First-principles data

## NiCu (Pm-3m)
HSE06 hybrid DFT results
remark: without LO-TO splitting
highest zone-center phonon frequency: 261 cm-1

## MgSc2Cd (P4/mmm, no. 123)
DFT-LDA results
volume: 20.8 Å³/atom

## Cu3Sc (I4/mmm, no. 139)
DFT-LDA results
volume: 13.2 Å³/atom

## NbVMo (P3m1)
MS-PBEl results
density of states within about 0.2 eV of the Fermi level: 1.085 states/eV per atom
mean Fermi velocity: 3.985 10⁵ m/s

## ZnThN2 (Pmmn, no. 59)
r2SCAN meta-GGA results
formation energy: -1.03 eV/atom

## Li2MgI4 (Cmmm, no. 65)
r2SCAN meta-GGA results
remark: doubtful
hole mass (harmonic mean over directions): 0.770 m_e

## FrRb2Ag3P2 (R-3m)
DFT (PBEsol) results
volume: 28.6 Å³/atom

## LaBiSc2O6 (R3, no. 146)
DFT-LDA results
mean electron effective mass: 0.65 m_e

## Rb2NbSeBr3Cl2 (Fmm2, no. 42)
r2SCAN+D3(BJ)-ATM results
mean electronic relative permittivity: 3.772
long-wavelength refractive index (mean over directions): 1.942

## Rb3PTe4 (I-43m)
DFT (PBEsol) results
volume: 40.1 Å³/atom

## TiNbAlN (P-6m2, no. 187)
HSE06 hybrid DFT results
volume: 13.4 Å³/atom

## rhombohedral perovskite KNbO3, -0.75% [1-100] uniaxial strain
DFT (PBEsol) results
volume: 12.8 Å³/atom
experimental value: unstrained KNbO3 (P4mm): volume 12.98 Å³/atom (diffraction)